Calculated properties

r²SCAN+rVV10 predicts that Li2SeCl6 in P312 has an average volume per atom of 21.1 Å^3/atom.
r²SCAN+rVV10 gives LaPSe2S2 in Pnnm an average volume per atom of 26.2 Å^3/atom.
DFT-r2SCAN gives SrCaNb2O6 in Pmc21 an average volume per atom of 12.7 Å^3/atom.
DFT-r2SCAN predicts that CsOCN in P4mm has an average volume per atom of 22.4 Å^3/atom.
optB86b-vdW predicts that Ge5Te4Br2 in Cm has an average volume per atom of 28.9 Å^3/atom.
DFT-PBEsol predicts that Na5Si(PO4)3 in R32 has an average volume per atom of 11.3 Å^3/atom.
r²SCAN+rVV10 gives CsSnI2Cl in Pmc21 an average volume per atom of 41.6 Å^3/atom.
DFT-PBE gives YGe2 in P6/mmm an average volume per atom of 22.0 Å^3/atom.
DFT-r2SCAN predicts that Sr2TaSbO6 in R-3 has an average volume per atom of 14.4 Å^3/atom.
r²SCAN+rVV10 gives ScAlBr6 in R3 an average volume per atom of 28.5 Å^3/atom.
DFT-r2SCAN predicts that Li2Cu3Be in R-3m has an average volume per atom of 12.4 Å^3/atom.
Experimentally, IrTe (P63/mmc) has a volume of 18.09 Å³/atom (diffraction). r²SCAN+rVV10 gives IrTe in P63/mmc (no spin) an average volume per atom of 20.1 Å^3/atom.